We ran DFT (PBEsol) on Cd5S4Se in #160 (ε_biax = -1.6% in the (10-10) plane) and found that its lattice constant c is 50.18 Å, its density is 5.090 g/cm³, its mean distance to the nearest neighbour is 2.521 Å, its shortest distance from Se to its first shell of neighbours is 2.590 Å, its longest distance from Se to its first shell of neighbours is 2.617 Å and its strain normal to the (10-10) plane is 1.807 %.
We ran DFT (PBEsol) on NiCuAl in #156 (ε_biax = +3.6% in the (10-10) plane) and found that its lattice constant c is 6.176 Å, its density is 6.606 g/cm³, its mean distance to the nearest neighbour is 2.493 Å, its shortest distance from Cu to its first shell of neighbours is 2.553 Å, its longest distance from Cu to its first shell of neighbours is 2.743 Å and its strain normal to the (10-10) plane is -3.359 %.
We ran DFT (PBEsol) on AlB2P2As in #156 (ε_biax = +1% in the (10-10) plane) and found that its lattice constant c is 9.071 Å, its density is 3.490 g/cm³, its mean distance to the nearest neighbour is 2.078 Å, its shortest distance from Al to its first shell of neighbours is 2.361 Å, its longest distance from Al to its first shell of neighbours is 2.394 Å and its strain normal to the (10-10) plane is -0.572 %.
When KLaTe2 in #166 (uniaxial [1-100] strain of +1%) is calculated with DFT (PBE), the lattice constant c is 24.59 Å, the density is 4.512 g/cm³, the mean distance to the nearest neighbour is 3.338 Å, the shortest distance from K to its first shell of neighbours is 3.593 Å, the longest distance from K to its first shell of neighbours is 3.602 Å and the mean transverse strain is -0.284 %. Measurements on unstrained KLaTe2 (R-3m) find a = 4.666, c = 24.411 Å (diffraction).
We ran DFT (PBEsol) on YTaO4 in Pmn21 (remark: doubtful) and found that its lattice constant c is 9.967 Å and its mean distance from the Y site to its 5 nearest neighbours is 2.185 Å.
We ran DFT (PBEsol) on PtNi3Ge4 in #146 (remark: doubtful) and found that its lattice constant c is 7.818 Å.
We ran DFT (PBE) on Sr2HfSnO6 in P4/m (+1.6% uniaxial strain along [100]) and found that its lattice constant c is 4.165 Å, its density is 6.744 g/cm³, its mean distance to the nearest neighbour is 2.197 Å, its shortest distance from Sn to its first shell of neighbours is 2.076 Å, its longest distance from Sn to its first shell of neighbours is 2.083 Å and its mean transverse strain is -0.384 %.
We ran DFT (PBEsol) on gamma-TiAl in #123 (ε_biax = -1.2% in the (100) plane) and found that its lattice constant c is 3.992 Å, its density is 4.001 g/cm³, its mean distance to the nearest neighbour is 2.760 Å, its shortest distance from Ti to its first shell of neighbours is 2.760 Å, its longest distance from Ti to its first shell of neighbours is 2.819 Å and its strain normal to the (100) plane is 0.925 %. In the lab, TiAl (tetragonal P4/mmm) shows a = 2.831, c = 4.067 Å (phase in multiphase Ta-doped Ti-Al alloy, XRD Rietveld refinement). In the lab, unstrained TiAl (γ, L1_0, P4/mmm) shows a density of 3.837 g/cm³.
We ran DFT (LDA) on CuSbN2 in I-42d (remark: doubtful) and found that its lattice constant c is 9.485 Å and its mean distance from the Sb site to its 4 nearest neighbours is 2.039 Å.
We ran DFT (PBEsol) on PbSn4Se5 in #139 (uniaxial [100] strain of +0.75%) and found that its lattice constant c is 29.89 Å, its density is 6.679 g/cm³, its mean distance to the nearest neighbour is 2.964 Å, its shortest distance from Se to its first shell of neighbours is 2.949 Å, its longest distance from Se to its first shell of neighbours is 3.047 Å and its mean transverse strain is -0.243 %.
We ran DFT (LDA) on BiAlO2Te in #107 (remark: doubtful) and found that its lattice constant c is 12.53 Å.
When PtNi3Al4 in #123 (ε_biax = +1% in the (100) plane) is calculated with DFT (PBE), the lattice constant c is 2.975 Å, the density is 7.727 g/cm³, the mean distance to the nearest neighbour is 2.525 Å, the shortest distance from Pt to its first shell of neighbours is 2.624 Å, the longest distance from Pt to its first shell of neighbours is 2.978 Å and the strain normal to the (100) plane is -1.425 %.
When CsSnClIBr in #123 (uniaxial [100] strain of +1.2%) is calculated with DFT (r2SCAN), the lattice constant c is 22.10 Å, the density is 3.954 g/cm³, the mean distance to the nearest neighbour is 3.131 Å, the shortest distance from Sn to its first shell of neighbours is 2.716 Å, the longest distance from Sn to its first shell of neighbours is 3.085 Å and the mean transverse strain is -0.142 %.
We ran rVV10 on FeBN2 in P-6m2 (remark: doubtful) and found that its lattice constant c is 6.494 Å.
We ran DFT (PBE) on TiNbO4 in #119 (uniaxial [100] strain of +1.5%) and found that its lattice constant c is 9.710 Å, its density is 4.509 g/cm³, its mean distance to the nearest neighbour is 1.998 Å, its shortest distance from Nb to its first shell of neighbours is 1.995 Å, its longest distance from Nb to its first shell of neighbours is 2.058 Å and its mean transverse strain is -0.715 %.
We ran r2SCAN+D3(BJ) on Hg2TeO3 in Pma2 (remark: doubtful) and found that its lattice constant c is 3.559 Å. In experiments on it, a = 10.576, b = 5.958, c = 3.749 Å (diffraction, on the paper's own axes).
We ran DFT (PBEsol) on Pb2HfTiO6 in #25 (remark: doubtful) and found that its lattice constant c is 4.213 Å.
When Fe2PtNi9 in #123 (ε_biax = +1.5% in the (100) plane) is calculated with DFT (PBEsol), the lattice constant c is 10.69 Å, the density is 10.43 g/cm³, the mean distance to the nearest neighbour is 2.453 Å, the shortest distance from Ni to its first shell of neighbours is 2.429 Å, the longest distance from Ni to its first shell of neighbours is 2.606 Å and the strain normal to the (100) plane is -1.801 %.
We ran PBE+D3(BJ) on InGaO2 in #99 (remark: doubtful) and found that its lattice constant c is 4.449 Å and its mean distance from the In site to its 4 nearest neighbours is 2.232 Å.
When Fe4CoNi3 in #99 (ε_biax = +1.2% in the (100) plane) is calculated with DFT (PBEsol), the lattice constant c is 14.68 Å, the density is 8.694 g/cm³, the mean distance to the nearest neighbour is 2.420 Å, the shortest distance from Fe to its first shell of neighbours is 2.420 Å, the longest distance from Fe to its first shell of neighbours is 2.601 Å and the strain normal to the (100) plane is -0.711 %.
We ran DFT (PBEsol) on PbSiGe2 in #115 (uniaxial [100] strain of +2.4%) and found that its lattice constant c is 5.956 Å, its density is 6.051 g/cm³, its mean distance to the nearest neighbour is 2.515 Å, its shortest distance from Si to its first shell of neighbours is 2.451 Å, its longest distance from Si to its first shell of neighbours is 2.473 Å and its mean transverse strain is -0.605 %.
When RbC8 in #191 is calculated with DFT (PBE) (remark: doubtful), the lattice constant c is 5.833 Å.
When Pb3Sn2S2Se3 in R3m (-1.5% biaxial strain in the (001) plane) is calculated with DFT (PBEsol), the lattice constant c is 52.40 Å, the density is 7.392 g/cm³, the mean distance to the nearest neighbour is 2.947 Å, the shortest distance from S to its first shell of neighbours is 2.870 Å, the longest distance from S to its first shell of neighbours is 2.960 Å and the strain normal to the (001) plane is 1.596 %.
We ran DFT (PBEsol) on SiO2 in #119 (ε_biax = -0.75% in the (100) plane) and found that its lattice constant c is 12.08 Å, its density is 1.586 g/cm³, its mean distance to the nearest neighbour is 1.620 Å, its shortest distance from Si to its first shell of neighbours is 1.613 Å, its longest distance from Si to its first shell of neighbours is 1.631 Å and its strain normal to the (100) plane is 0.603 %. As measured, unstrained SiO2 (tridymite, orthorhombic) has a density of 2.27 g/cm³.
We ran DFT (PBE) on stannite Cu2ZnSnSe4 (ε_biax = +1% in the (100) plane) and found that its lattice constant c is 11.64 Å, its density is 5.400 g/cm³, its mean distance to the nearest neighbour is 2.470 Å, its shortest distance from Zn to its first shell of neighbours is 2.512 Å, its longest distance from Zn to its first shell of neighbours is 2.512 Å and its strain normal to the (100) plane is -1.237 %. Measurements on unstrained Cu2ZnSnSe4 (stannite, I-42m) find a density of 5.67 g/cm³ (298 K). Measurements on unstrained Cu2ZnSnSe4 (I-42m) find a = 5.688, c = 11.338 Å (diffraction).
We ran DFT (r2SCAN) on LuOs2Si2 in #139 (ε_biax = -3% in the (100) plane) and found that its lattice constant c is 9.185 Å, its density is 12.87 g/cm³, its mean distance to the nearest neighbour is 2.469 Å, its shortest distance from Si to its first shell of neighbours is 2.331 Å, its longest distance from Si to its first shell of neighbours is 2.389 Å and its strain normal to the (100) plane is 2.713 %. As measured, unstrained LuOs2Si2 (I4/mmm) has a = 4.12, c = 9.573 Å.
We ran DFT (PBE) on Si2CGe in #156 (ε_biax = +1% in the (10-10) plane) and found that its lattice constant c is 6.040 Å, its density is 3.720 g/cm³, its mean distance to the nearest neighbour is 2.056 Å, its shortest distance from Si to its first shell of neighbours is 1.933 Å, its longest distance from Si to its first shell of neighbours is 2.079 Å and its strain normal to the (10-10) plane is -0.959 %.
We ran DFT (PBEsol) on RuCoNiSi6 in #156 (ε_biax = +1% in the (10-10) plane) and found that its lattice constant c is 9.695 Å, its density is 5.304 g/cm³, its mean distance to the nearest neighbour is 2.314 Å, its shortest distance from Si to its first shell of neighbours is 2.268 Å, its longest distance from Si to its first shell of neighbours is 3.008 Å and its strain normal to the (10-10) plane is -1.220 %.
When TaWSe4 in P-6m2 (-1% uniaxial strain along [11-20]) is calculated with PBE+D3(BJ), the lattice constant c is 12.71 Å, the density is 9.205 g/cm³, the mean distance to the nearest neighbour is 2.560 Å, the shortest distance from Se to its first shell of neighbours is 2.544 Å, the longest distance from Se to its first shell of neighbours is 2.584 Å and the mean transverse strain is 0.184 %. When unstrained W0.50Ta0.50Se2 (alloy, CdCl2 type, R-3m) is measured, the density is 8.999 g/cm³ (powder, X-ray density).
We ran r2SCAN+rVV10 on HfGeTi2O8 in Pmm2 (remark: doubtful) and found that its lattice constant c is 11.44 Å.
When Ru3Rh2Al5 in #123 (ε_biax = +2% in the (100) plane) is calculated with DFT (PBEsol), the lattice constant c is 15.18 Å, the density is 7.940 g/cm³, the mean distance to the nearest neighbour is 2.587 Å, the shortest distance from Rh to its first shell of neighbours is 2.616 Å, the longest distance from Rh to its first shell of neighbours is 2.617 Å and the strain normal to the (100) plane is -1.535 %.
We ran DFT (PBE) on Rb2FBr in #127 (uniaxial [100] strain of -1%) and found that its lattice constant c is 3.940 Å, its density is 3.488 g/cm³, its mean distance to the nearest neighbour is 2.960 Å, its shortest distance from F to its first shell of neighbours is 2.752 Å, its longest distance from F to its first shell of neighbours is 2.752 Å and its mean transverse strain is 0.138 %.